Simulation summary

When Li₄SiO₄ (Cmcm, #63) is calculated with HSE, the calculated energy gap is 7.3 eV.
When NaAg2Y3F12 (P3) is calculated with HSE, the calculated energy gap is 5.2 eV.
We ran HSE on Si6Se (Cmcm) and found that its calculated energy gap is 0.6 eV.
We ran r2SCAN+U on KLiNi6Sb2O12 (C2/m) and found that its calculated energy gap is 2.7 eV.
When BiTa6O10(AsO4)5 (P-4) is calculated with HSE, the calculated energy gap is 3.1 eV.
We ran HSE on α-GaO(OH) (Pnma) and found that its calculated energy gap is 5.6 eV. Measurements on GaO(OH) (Pnma) find a band gap of 4.9 eV (nanostructure, UV-vis absorption).
We ran HSE on Nd₂Hf₂O₇ (Fd3̄m, #227) (remark: 4f levels left out) and found that its calculated energy gap is 5.5 eV. Measurements on it find a band gap of 5.0 eV (single crystal, ultraviolet absorption).
We ran HSE on TlYTeSe (P6₃mc, #186) and found that its calculated energy gap is 1.5 eV.
When PbGe₇Si₈S₃₂ (P4̄, #81) is calculated with r2SCANh, the calculated energy gap is 2.5 eV.
We ran HSE on HoPaO₄ (R3̄m, #166) (remark: 4f levels left out) and found that its calculated energy gap is 4.9 eV.
When 2H-WSe₂ is calculated with G0W0 with spin-orbit coupling, the calculated energy gap is 1.4 eV. Experimentally, it has a band gap of 1.16 eV (single crystal, indirect, photocurrent spectroscopy).
When Zn₅Al₁₈O₃₂ (P4̄2m, #111) is calculated with HSE, the calculated energy gap is 6.0 eV.